DFT results

Task: estimate the RPA@r2SCAN result for strontium hexafluorosilicate in Fm-3m.
Answer: formation energy per atom -3.7 eV per atom

Task: estimate the PET-MAD-S 1.6 (machine-learned potential) result for HfZr2RuN4 in P-6m2 (remark: without LO-TO splitting).
Answer: highest Γ-point phonon frequency 611 1/cm

Task: estimate the PBEsol result for CsSiH2 in C2.
Answer: Voigt–Reuss–Hill shear modulus 2.36 GPa, aggregate Young's modulus Y (VRH) 6.50 GPa, maximum phonon frequency at Γ (simulation cell) 1876 1/cm, isotropic Poisson ratio (VRH) 0.377, polycrystalline longitudinal elastic wave velocity v_l 2.143 km/s and polycrystalline shear wave velocity 0.951 km/s

Task: estimate the HSEsol result for Hg2Be3S5 in R3m.
Answer: calculated band gap 1.9 eV

Task: estimate the PBEsol result for WRu2Co in P4/mmm.
Answer: volume per atom 13 Å³/atom

Task: estimate the r2SCAN+D3(BJ)-ATM result for α-tetraphosphorus pentasulfide.
Answer: volume per atom 24 Å³/atom
Experiment gives P4S5 (P21/m) a volume of 23.20 Å³/atom (diffraction).

Q: What does HSE03 give for TiCoNiAl in F-43m?
A: The total magnetic moment per atom is 0.5 μ_B/atom.

Task: estimate the HSE06 result for Mg2CdZnO4 in P4mm ((001)-plane biaxial strain: -3%).
Answer: calculated min. direct gap 2.982 eV

Task: estimate the SG4 result for tetragonal scheelite BVO in I41/a (remark: without LO-TO splitting).
Answer: highest Γ-point phonon frequency 806 1/cm
Experimentally, BiVO4 (monoclinic fergusonite-type (scheelite-derived), C2/c) has a highest zone-centre phonon of 830 cm⁻¹ (single crystal, 300 K, Raman spectroscopy).

Task: estimate the PBEsol result for Pb3Sn3Se2Te4 in C2/m ((010)-plane biaxial strain: +1.5%) (remark: doubtful: differences from other cells or methods may come from unequal k-meshes, smearings or other settings).
Answer: lowest optical-branch frequency at the BZ center (negative for an imaginary mode) -28.22 1/cm

Task: estimate the PET-OMAD-S (machine-learned potential) result for 4H-zinc sulphide (uniaxially strained by +0.8% along [0001]).
Answer: volume per atom 19 Å³/atom
Experiment gives unstrained ZnS (4-layer polytype, P63mc) a volume of 19.81 Å³/atom (diffraction).

Task: estimate the PBEsol result for Ba4H4At3Br in I4mm.
Answer: elastic stiffness c13 18.23 GPa, elastic stiffness c33 25.01 GPa, elastic stiffness c44 15.78 GPa, isotropic Poisson ratio (VRH) 0.259, polycrystalline longitudinal elastic wave velocity v_l 2.669 km/s and polycrystalline shear wave velocity 1.523 km/s

Q: What does HSE06 give for Sr2SnGaSi in Pm (remark: without LO-TO splitting)?
A: The highest Γ-point phonon frequency is 350 1/cm.

Task: estimate the HSEsol result for Zn2SiGeSe6 in R3.
Answer: calculated band gap 0.9 eV

Q: What does LDA give for HfNi6Ga in P4/mmm?
A: The formation energy per atom is -0.5 eV per atom.

Task: estimate the GFN1-xTB (tight binding) result for Al4P2AsSb in Amm2.
Answer: volume per atom 22 Å³/atom

Q: What does HSE06 give for 3R-tungsten disulfide in R3m?
A: The calculated min. direct gap is 2.329 eV.
Experimentally, WS2 (R3m) has a smallest direct gap of 2.06 eV (3R, 77 K, A exciton transition energy, exciton binding not added).

Q: What does HSE06 give for Ba2SrPbPt2O6 in Cm (+1.6% biaxial strain in the (010) plane)?
A: The a is 13.88 angstrom, the b-axis lattice constant is 3.979 angstrom, the lattice parameter c is 7.674 angstrom, the volumetric mass density is 8.612 g cm⁻³, the mean NN distance is 2.207 angstrom and the shortest center-to-vertex distance in the O coordination polyhedron is 2.009 angstrom.

Q: What does PET-OMat-S (machine-learned potential) give for Zr3TiAu4Al4 in C2/m?
A: The volume per atom is 18 Å³/atom.

Q: What does PET-OMat-S (machine-learned potential) give for PdNiB2 in Pmn21?
A: The compression modulus is 217 GPa.

Q: What does PBEsol give for Ir4As4Te3Se in R3?
A: The volume per atom is 19 Å³/atom.

Q: What does PBEsol give for Al5As2Sb3 in R-3m (-2% biaxial strain in the (11-20) plane)?
A: The volume per atom is 21 Å³/atom.

Task: estimate the HSE06 result for W3Ta in Ama2 (remark: doubtful: it includes the strain energy of another functional's geometry).
Answer: formation energy per atom 0.1 eV per atom

Q: What does HSE06 give for In5As2Sb3 in R-3m?
A: The electronic DOS in a window of about ±0.2 eV centered on the Fermi energy is 0.476 states/eV per atom.

Task: estimate the evGW0@PBEsol result for ScWN3 in Ama2.
Answer: calculated min. direct gap 2.737 eV

Q: What does rVV10 give for ZrTaSe3Te in P3m1 (at 4 GPa)?
A: The volume per atom is 24 Å³/atom.

Task: estimate the r2SCAN+D3(BJ) result for HfSeHI in Cm.
Answer: maximum phonon frequency at Γ (simulation cell) 1094 1/cm

Q: What does HSE06 give for In4P2AsSb in I-4?
A: The volume per atom is 29 Å³/atom.

Q: What does r²SCAN give for TaAu3 in I4/mmm?
A: The electronic DOS in a window of about ±0.2 eV centered on the Fermi energy is 0.363 states/eV per atom, the mean Fermi velocity ⟨v_F⟩ is 5.670 10⁵ m/s, the Drude plasma energy ħω_p averaged over directions is 4.378 eV, the in-plane Drude plasma frequency is 4.406 eV, the unscreened plasma frequency along c is 4.323 eV and the direction-averaged resistivity scaling figure of merit (ρ_0λ) is 16.08 10⁻¹⁶ Ω m².

Task: estimate the LDA result for Li2GeSe3 in Imm2.
Answer: formation energy per atom -0.8 eV per atom

Task: estimate the G0W0+BSE result for rutile-type ZrO2 in P42/mnm.
Answer: binding energy of the first direct exciton 0.478 eV and 589 nm refractive index with excitonic contributions included 2.166
Experimentally, ZrO2 (phase not stated) has a refractive index of 2.1 (at 633 nm).

Q: What does PBEsol give for Pt2Au3 in R-3m ((0001)-plane biaxial strain: -2%)?
A: The electronic DOS in a window of about ±0.2 eV centered on the Fermi energy is 0.429 states/eV per atom, the total energy per atom referenced to zero strain is 14.34 meV/atom and the average in-plane stress (tensile positive) is -7.462 GPa.